{"compound": "Ti3SnS8", "system": "Nb substitutional on Ti (Nb_Ti) in a sheet, on 1 of 9 sublattice sites", "method": "DFT (r2SCAN)", "vacuum work function [eV]": 5.82}
{"compound": "NaIn2(10-11) surface", "space_group": "P6/mmm", "system": "5.5 Å thick film", "method": "DFT (r2SCAN)", "vacuum work function [eV]": 3.43}
{"compound": "Ni2TlS2", "system": "(101) slab, about 7 Å thick, with selenium in place of the outermost sulfur", "method": "DFT-PBE", "vacuum work function [eV]": 4.35}
{"compound": "TiWAsP(010) surface", "space_group": "Imm2", "system": "5.0 Å thick film", "method": "DFT-PBEsol", "vacuum work function [eV]": 4.45}
{"compound": "CV2", "system": "(10-10) film, about 10 Å thick, with W for the outermost V", "method": "DFT-PBEsol", "vacuum work function [eV]": 4.10}
{"compound": "LiBi(110) surface", "space_group": "P4/mmm", "system": "9.4 Å thick film", "method": "DFT-PBEsol", "vacuum work function [eV]": 3.82}
{"compound": "TiNbSi4(010) surface", "space_group": "Amm2", "system": "3.5 Å thick film", "method": "DFT-PBEsol", "vacuum work function [eV]": 4.70}
{"compound": "ZrTiNbN3(010) surface", "space_group": "Imm2", "system": "8.8 Å thick film", "method": "DFT-PBEsol", "vacuum work function [eV]": 2.70}
{"compound": "AgInSn", "space_group": "P3m1", "system": "(11-20) surface, 6.9 Å film", "method": "DFT (LDA)", "vacuum work function [eV]": 4.33}
{"compound": "IrCS4(010) surface", "space_group": "P21/c", "system": "5.7 Å thick film", "method": "WC", "vacuum work function [eV]": 4.60}
{"compound": "iridium(111) surface", "system": "11.2 Å thick film", "method": "BLYP", "vacuum work function [eV]": 5.21, "measured": "work function = 5.76 eV (fcc, (111) face, listed as experimental)"}
{"compound": "TiSi2-type titanium digermanide(100) surface", "system": "7.5 Å thick film", "method": "MS2", "vacuum work function [eV]": 4.05}